With PET-MAD-S 1.6 (machine-learned potential), we obtain for Mo2PtTa in #40 an enthalpy of formation of -0.3 eV/atom. Calculations on BaSbZn2 in #99 with SCAN+rVV10 yield an enthalpy of formation of -0.2 eV/atom. Calculations on TiZn in #123 with r2SCAN yield a volume of 15 Å³/atom. Calculations on AsLi6Sb in #187 with PBEsol yield a lowest Γ-point phonon frequency excluding acoustic modes (imaginary reported as negative) of 66.97 cm-1, an average electronic part of the relative permittivity of 8.020 and an orientationally averaged refractive index in the long-wavelength limit of 2.832. With MS0, we obtain for AuCIrY2 in #123 a volume of 19 Å³/atom. With PBEsol, we obtain for Ag2S2Se2SiZn in #5 an enthalpy of formation of -0.4 eV/atom. With PBEsol+SOC, we obtain for W2GaP in P4mm a density of states within about 0.2 eV of the Fermi energy of 0.261 states/eV per atom and an avg. Fermi velocity v_F of 3.563 10⁵ m/s. Calculations on InOPSe2Te in #1 with SevenNet-l3i5 (machine-learned potential) (remark: without LO-TO splitting) yield a highest-frequency Γ mode without LO–TO splitting of 919 cm-1. With HISS, we obtain for InNiZr2 in #123 (remark: doubtful) a density of states within about 0.2 eV of the Fermi energy of 0.770 states/eV per atom. With CHGNet 0.3.0 (machine-learned potential), we obtain for Si3C in P-3m1 (+3% uniaxial strain along [11-20], other dimensions held) (remark: doubtful: it relaxed to a cell whose proportions differ from the given one's by over 8%) an E_strained − E_unstrained of 5.654 meV per atom and a uniaxial stress σ (positive in tension) of 4.426 GPa. With PBEsol, we obtain for AgBr5Sn2 in #15 an elastic Debye temperature θ_D of 139.2 K. Calculations on GaMoTa2 in #123 with PBEsol yield a density of states within about 0.2 eV of the Fermi energy of 0.616 states/eV per atom, a Voigt–Reuss–Hill shear modulus of 89.27 GPa, a VRH Young's modulus of 234.6 GPa, a second-order elastic constant C11 of 293.7 GPa, a second-order elastic constant C12 of 180.7 GPa and a second-order elastic constant C13 of 155.2 GPa. Calculations on post-perovskite MgGeO3 in Cmcm (+0.5% biaxial strain in the (100) plane) with r2SCAN yield a d_max from O to its first coordination shell of 2.032 Å and a lattice strain perpendicular to the (100) planes of -0.108 %. With MACE-MPA-0 (machine-learned potential), we obtain for MoNb2Ta3 in #65 a Voigt–Reuss–Hill shear modulus of 36.38 GPa, a VRH Young's modulus of 102.9 GPa, a highest zone-center phonon frequency of the computed cell of 207.7 cm-1, an enthalpy of mixing ΔH_mix from the Cmmm end members Nb5Mo and Ta5Mo of -15.76 meV per atom, a Poisson's ratio (Voigt–Reuss–Hill average) of 0.414 and a polycrystalline longitudinal sound velocity of 4.389 km s⁻¹. With PBEsol, we obtain for Br2CdCl2Cs2 in #139 a second-order elastic constant C33 of 31.44 GPa, a second-order elastic constant C44 of 3.31 GPa, a Poisson's ratio (Voigt–Reuss–Hill average) of 0.328, a polycrystalline longitudinal sound velocity of 2.571 km s⁻¹, an isotropic aggregate V_S of 1.302 km s⁻¹ and an elastic Debye temperature θ_D of 133.3 K. Calculations on Ag3Au2Sn in C2 with HSE06 yield an enthalpy of formation of -0.1 eV/atom. With HSE06, we obtain for CuHfNi2 in #119 a calculated E_gap of 0.0 eV. Calculations on PdPt7 in #225 with EAM (force field) yield a volume of 15 Å³/atom. With LDA, we obtain for AlCoIrTi in #47 (at the lattice parameters of TiCoNiAl) a total magnetic moment per atom of 0.0 μB per atom. With BEEF-vdW, we obtain for Ge4IrNi2 in #166 an enthalpy of formation of -0.2 eV/atom. Calculations on AlGaIn2O6 in #187 with PBEsol yield a B_0 of 191 GPa. With LAK, we obtain for CdF6InMo in #149 a largest atomic spin magnetic moment of 2.612 Bohr magnetons. Calculations on GaInTe2 in #156 ((0001) biaxial strain, ε = +2.4%) with HSE06+D3(BJ) yield a volume of 32 Å³/atom. Calculations on AsTe2Y3 in #164 ((0001) in-plane biaxial strain of +1.5%, no out-of-plane cell relaxation) with HSE06 yield a lowest Γ-point phonon frequency excluding acoustic modes (imaginary reported as negative) of 77.94 cm-1. Calculations on CsKLi2S4Sn2 in #8 with PBEsol yield an average electronic part of the relative permittivity of 5.291 and an orientationally averaged refractive index in the long-wavelength limit of 2.300. With LDA (VWN), we obtain for BaSr4Ca in P4/mmm a density of states within about 0.2 eV of the Fermi energy of 1.212 states/eV per atom. Calculations on Sr2CN2BrI in Cm with PBEsol (remark: without LO-TO splitting) yield a highest-frequency Γ mode without LO–TO splitting of 2009 cm-1. With HISS, we obtain for F4La2S2Sr in #139 (remark: without LO-TO splitting) a highest-frequency Γ mode without LO–TO splitting of 388 cm-1. In the lab, CuSeO3 (Pnma) at ambient pressure shows a saturation moment per atom of 0.16 μB (powder, SQUID magnetometry in 1 T). With rVV10, we obtain for CuSeO3 in P-1 (at 2 GPa) (remark: not the ground state) a total magnetic moment per atom of 0.2 μB per atom. With PBEsol, we obtain for Al3FeIr2 in #123 a lowest Γ-point phonon frequency excluding acoustic modes (imaginary reported as negative) of 100.0 cm-1. With PET-OMAD-S (machine-learned potential), we obtain for Cu5Sn in C2 a volume of 13 Å³/atom. Calculations on B2GeMgN4 in #121 (at a pressure of 16 GPa) with PBEsol yield a volume of 8 Å³/atom.